| Crystal | Symmetry | System | Functional | Remark | Result | experiment |
|---|---|---|---|---|---|---|
| Pb10TeSSe8 | No. 2 | - | MS0 | doubtful | mean electron mass 0.14 electron masses | - |
| SnIrSr5N2 | No. 123 | neutral Ir_Sn center, 36-site supercell | HSE12s | not the ground state; doubtful: the run may have ended in a false, metastable or unconverged electronic or spin state | net spin moment of the cell 0.215 μB; largest spin moment on one atom 0.021 μB | - |
| Zn5CdSSe5 | No. 156 | neutral V_Se center (site 5 of 5), 36-site supercell | HSE06 hybrid DFT | - | calculated widest gap near the Fermi level 2.150 eV; calculated gap between filled and empty levels 2.150 eV | - |
| PtAu3 | P-6m2 | Ag substituting for Pt, 1 in 9 | GGA-PBEsol | doubtful | substitution energy 0.10 eV | - |
| Pt7Ag2 | P-31m | (0001) surface, 6.9 Å film | r2SCAN meta-GGA | doubtful | density of states within about 0.2 eV of the Fermi level 1.330 states/eV per atom | - |
| NiRu2(001) surface | No. 63 | 8.4 Å thin film | HSE06 hybrid DFT | doubtful: it includes the strain energy of another functional's geometry | surface energy 2.50 J/m² | - |
| Co4Fe2MnTaAs4 | No. 6 | - | PBEsol+SOC | - | density of states within about 0.4 eV of the Fermi level 0.806 states/eV per atom; largest spin moment on one atom 3.186 μB; largest orbital moment on one atom, in size 0.084 μB | - |
| Au2BaGeTe4 | No. 23 | Sn_Ge center, substitution level 1/4 | GAM | doubtful: it includes the strain energy of another functional's geometry | substitution energy -0.21 eV | - |
| Rb4SSe | R-3m | - | PET-MAD-S 1.6 (machine-learned potential) | - | lowest optical phonon at the zone centre (negative if imaginary) 41.34 cm⁻¹ | - |
| Hg2Cd2MgS5(100) surface | No. 119 | 6.2 Å thin film | r2SCAN meta-GGA | - | ionization potential 5.81 eV | - |
| Sc4Ge2Sb | No. 122 | Si_Ge center, substitution level 1/8 | DFT-LDA | - | density of states within about 0.4 eV of the Fermi level 0.757 states/eV per atom | - |
| IrRbCsClBr5 | No. 44 | - | r2SCAN meta-GGA | - | density of states within about 0.4 eV of the Fermi level 0.563 states/eV per atom; spin polarisation near the Fermi level -54.27 %; largest spin moment on one atom 0.604 μB; energy of mixing from Cs2IrClBr5 and Rb2IrClBr5 in the I4mm structure 2.395 meV/atom | - |
| PtCo2W | No. 63 | - | r2SCAN meta-GGA | - | density of states within about 0.4 eV of the Fermi level 0.897 states/eV per atom | - |
| Mg7Sb | No. 225 | - | r2SCAN meta-GGA | - | lattice constant a 8.963 Å | - |
| CsF2(001) surface | No. 139 | 10.7 Å thin film | GGA-PBEsol | - | calculated band gap 0.00 eV | - |
| TaZr5C2N4 | No. 187 | neutral V_C center, vs. pure elements, 48 atoms/cell | PET-OMAD-S (machine-learned potential) | - | defect formation energy 1.25 eV | - |
| BiNa2Rb4As | No. 12 | - | MACE-MPA-0 (machine-learned potential) | - | bulk modulus 10 GPa | - |
| Ni2PtCo2 | - | (001)-oriented slab, thickness ≈ 8 Å, indexed as {110} in the underlying tetragonal cell, Pd substituted for the outermost Co | DFT-LDA | - | net moment 0.72 μB per atom | - |
| CdV2Cl6 | No. 12 | two-dimensional structure, number of layers: 2 | HSE06 hybrid DFT | not the ground state; doubtful | hole mass (harmonic mean over directions) 5.411 m_e | - |
| HfPtSi | Pnma | Zr substituting for Hf, 1 in 8 | GGA-PBEsol | - | substitution energy -0.23 eV | - |
| Au5Hf | No. 12 | - | BEEF-vdW | doubtful: it includes the strain energy of another functional's geometry | energy of formation -0.23 eV per atom | - |
| BaCuGa3 | I4mm | neutral O interstitial, 25-atom cell | DFT-LDA | - | density of states within about 0.4 eV of the Fermi level 0.420 states/eV per atom | - |
| cinnabar-type HgO | - | Co_Hg center, dopant: Co, 8.33% | r2SCAN+rVV10 | - | calculated widest gap near the Fermi level 0.368 eV; calculated gap between filled and empty levels 0.048 eV | undoped HgO (Pnma): band gap = 2.19 eV (powder, photoconductivity) |
| Ti2TeSe6 | No. 12 | two-dimensional structure, number of layers: 1 | HSE12 | - | calculated band gap 1.00 eV | - |